Formula, Symmetry, Method, Theoretical least direct gap [eV], measured
strontium zinc oxide, Pnma, HSE06, 3.84, "SrZnO2 (Pnma): band gap 3.95 eV (nanostructure, optical absorption edge)"